DFT results

Mn₃Fe₆Co₂Ni₄ (space group P1̄, triclinic); DFT (PBEsol) (remark: doubtful); V/N 10.3 Å³ per atom
Sc₅HfN₅ (space group C2/m, monoclinic), under 6 GPa pressure; MACE-MPA-0 (machine-learned potential); V/N 12.2 Å³ per atom
PdPtSi2 (space group P4mm), +1% uniaxial strain along [100]; HSE03; V/N 14.3 Å³ per atom
V₄MnMo₃ (space group P4/mmm, tetragonal), ordered P4/mmm structure with 33% unlike-atom pairs; r2SCAN meta-GGA; V/N 13.7 Å³ per atom
PtNi2In (space group I-4m2); SevenNet-l3i5 (machine-learned potential); V/N 14.6 Å³ per atom
SrMg₂AgSi (space group I4mm, tetragonal); DFT-LDA; V/N 22.2 Å³ per atom
SnSiO₄ (space group P312, trigonal), ordered P312 structure with 88% unlike-atom pairs; r2SCAN meta-GGA; V/N 19.3 Å³ per atom
Sr3Hf2S7 (space group I4/mmm); PET-OMat-S (machine-learned potential); V/N 25.3 Å³ per atom
ScO2 (space group C2/m); r2SCAN meta-GGA; V/N 10.5 Å³ per atom
Pt₂Ni₂AgRu₃ (space group P1, triclinic); DFT (PBEsol) (remark: doubtful: it relaxed to a cell whose proportions differ from the given one's by over 8%); V/N 13.4 Å³ per atom
C14H9I (space group Pnma); r2SCAN+D4+SOC; V/N 11.2 Å³ per atom [measured: volume = 11.48 Å³/atom (293 K, diffraction)]
EuNi₄Sb₂ (space group R3̄m, rhombohedral); DFT (PBEsol); V/N 16.8 Å³ per atom